formula  symmetry  functional  result  experiment
C₁₀H₆F₆N₂O₂  P1̄  rVV10  atomic volume 9.9 Å³/atom  volume 10.64 Å³/atom (294 K, diffraction)
CoGaAl₂  Cmcm  HSE06 hybrid DFT  E_form -0.19 eV atom⁻¹  -